Calculated properties

CoMoS2Se2 [Cm] by DFT-LDA => ΔHf -0.51 eV/atom
MgV2O6 [C2/m] by GGA-PBE (remark: doubtful: it includes the strain energy of another functional's geometry) => ΔHf -2.45 eV/atom [measured: formation enthalpy = -2202 kJ/mol (298 K)]
Sn3GeSe8 [P-3m1], 2D sheet, 1 layer thick by PET-OMat-S+D3(BJ) (machine-learned potential) => ΔHf -0.22 eV/atom
2H-SnS2 [P-3m1], 2D sheet, 1 layer thick by PET-OMAD-S (machine-learned potential) (remark: doubtful: it includes the strain energy of another functional's geometry) => ΔHf -0.43 eV/atom
InGaSe3 [R3m], 2D sheet, 1 layer thick by MACE-MPA-0 (machine-learned potential) (remark: doubtful: it includes the strain energy of another functional's geometry) => ΔHf -0.52 eV/atom
NbSTe [R3m], 2D sheet, 1 layer thick by DFT-LDA (remark: doubtful: it includes the strain energy of another functional's geometry) => ΔHf -0.72 eV/atom
CsPbBr2Cl [P4/mmm] by GGA-PBEsol => ΔHf -1.45 eV/atom
Sr2Ni2SiGe [Pmm2] by GGA-PBEsol => ΔHf -0.44 eV/atom
beta-InSe [P63/mmc], sheet, 1 layer by r²SCAN (remark: doubtful: it includes the strain energy of another functional's geometry) => ΔHf -0.66 eV/atom
Cs2Pb2IBr5 [I4/mmm] by r²SCAN => ΔHf -1.54 eV/atom
Y9ScIn2N12 [C2/m] by GGA-PBE => ΔHf -1.39 eV/atom
GeSb2Se4 [R3m] by revTPSS (remark: doubtful: it includes the strain energy of another functional's geometry) => ΔHf -0.25 eV/atom
1T-TiSe2, 2D sheet, 1 layer thick by r²SCAN (remark: doubtful: it includes the strain energy of another functional's geometry) => ΔHf -1.27 eV/atom
K3RbTa4O12 [C2] by SevenNet-l3i5 (machine-learned potential) => ΔHf -2.65 eV/atom
In2SeS [R3m] by DFT-LDA (remark: doubtful: it includes the strain energy of another functional's geometry) => ΔHf -0.53 eV/atom
ZnHg2S2Se [P3m1] by DFT-LDA (remark: doubtful: it includes the strain energy of another functional's geometry) => ΔHf -0.36 eV/atom
LaYTaNbO8 [C2] by DFT-LDA => ΔHf -3.59 eV/atom
TiPt2TeSSe4, 2D sheet by GGA-PBE => ΔHf -0.55 eV/atom
Sn3SiO8 [P2] by GGA-PBEsol => ΔHf -1.96 eV/atom
CsK3 [P4/mmm] by GGA-PBE => ΔHf 0.01 eV/atom
IrCu [P-6m2] by GGA-PBEsol => ΔHf 0.15 eV/atom
La3YO6 [Pm] by SevenNet-l3i5+D3(BJ) (machine-learned potential) => ΔHf -3.53 eV/atom
Al8AsPSb6 [Amm2] by GGA-PBEsol => ΔHf -0.19 eV/atom
cubic Nb3Sn by GGA-PBEsol => ΔHf -0.22 eV/atom [measured: NbSn0.3333 (alloy, Pm-3n): formation enthalpy = -0.1678 eV/atom (298 K, Knudsen effusion mass spectrometry at high temperature)]
BaTiTe3 [P63/mmc] by GGA-PBE => ΔHf -1.07 eV/atom
TaNbCo6 [P4/mmm] by PET-OMat-S (machine-learned potential) => ΔHf -0.20 eV/atom
thorite (ThSiO4) by r²SCAN+D3(BJ)-ATM => ΔHf -3.65 eV/atom [measured: formation enthalpy = -2144 kJ/mol, or -3.703 eV/atom (powder, 298 K, oxide melt solution calorimetry)]
Ge2SbInS5 [P3m1], 2D sheet, 1 layer thick by rVV10 => ΔHf -0.42 eV/atom
In2Ga3As5 [R3m] by SevenNet-l3i5 (machine-learned potential) => ΔHf -0.28 eV/atom
Al2NP [R3m] by DFT-LDA => ΔHf -0.89 eV/atom
Hf12CoAgBi4 [P-62m] by WC (remark: doubtful: it includes the strain energy of another functional's geometry) => ΔHf -0.23 eV/atom
BiSbSe3 [R3m] by r²SCAN+rVV10 (remark: doubtful: it includes the strain energy of another functional's geometry) => ΔHf -0.35 eV/atom